Simulation summary

GaAl₃N₃P (space group Amm2, #38) / PBEsol (remark: without LO-TO splitting) / highest phonon wavenumber at q = 0 (without LO–TO splitting): 595 cm^-1
RhB₂ (space group Pmmn, #59) / AM05 / electronic density of states near the Fermi level (within about 0.2 eV): 0.470 states/eV per atom
lanthanum dititanate (space group C2/m, #12) / r²SCAN / Voigt–Reuss–Hill shear modulus: 26.26 GPa / isotropic Young's modulus in the Voigt–Reuss–Hill (VRH) scheme: 71.96 GPa / Poisson's ratio (Hill): 0.370 / vL (polycrystal): 5.358 km/s / polycrystalline shear wave velocity: 2.432 km/s
AuGaO₂ (space group R3̄m, #166) / PBEsol / K0: 175 GPa
CsRbThBaS₄ (space group P2/m, #10) / B1WC / computed band gap: 3.18 eV
Cu₂HgPbS₄ (space group I4̄2m, #121), at 4 GPa / SevenNet-0 (machine-learned potential) / lowest optical phonon frequency at Γ (imaginary shown as negative): 33.84 cm^-1
palladium ditelluride (space group Pa3̄, #205) / PET-OMAD-S (machine-learned potential) / mean atomic volume: 23.8 A^3/atom; vs lab value: PdTe2 (P-3m1): volume = 23.90 Å³/atom (113 K, diffraction)
AuCuGa4 (space group P4/mmm) / PBEsol (remark: without LO-TO splitting) / highest phonon wavenumber at q = 0 (without LO–TO splitting): 219 cm^-1